PET-OMAD-S (machine-learned potential) run on TaAg2In (F-43m) finished: Hill-averaged shear modulus G_H = 18.16 GPa, isotropic Young's modulus in the Voigt–Reuss–Hill (VRH) scheme = 52.02 GPa, elastic stiffness constant C11 = 128.2 GPa, elastic stiffness constant C12 = 126.9 GPa, elastic stiffness constant C44 = 57.50 GPa, VRH Poisson's ratio = 0.432
PET-OMat-S (machine-learned potential) run on rhombohedral TiTa3Zr2N6 (R32, rhombohedral) finished: E_form = -1.44 eV atom⁻¹
PET-OMat-S (machine-learned potential) run on Sc2Ni2Pb (Immm) finished: Hill-averaged shear modulus G_H = 20.89 GPa, isotropic Young's modulus in the Voigt–Reuss–Hill (VRH) scheme = 58.36 GPa, VRH Poisson's ratio = 0.397, speed of sound (longitudinal, polycrystalline) = 3.987 km s⁻¹, shear sound speed (polycrystalline) = 1.649 km s⁻¹, elastic-constant Debye temperature T_D = 212.3 K
r2SCAN+D3(BJ)-ATM run on tetragonal Cs2GeF2Cl4 (I4/mmm, tetragonal) finished: E_form = -2.13 eV atom⁻¹
HSE06 run on rhombohedral La2InFeO6 (R-3, rhombohedral) (remark: not the ground state) finished: E_form = -2.62 eV atom⁻¹
r²SCAN run on orthorhombic ScZnGaAl (Pmmm, orthorhombic) finished: atomic volume = 16.6 Å³/atom
r²SCAN run on orthorhombic Cd2AlNO2 (Cmc2_1, orthorhombic) finished: E_form = -1.41 eV atom⁻¹
r²SCAN run on rhombohedral LaCuS2 (R-3m, rhombohedral) finished: atomic volume = 29.5 Å³/atom [experimental value: LaCuS2 (P21/c): volume 20.70 Å³/atom (diffraction)]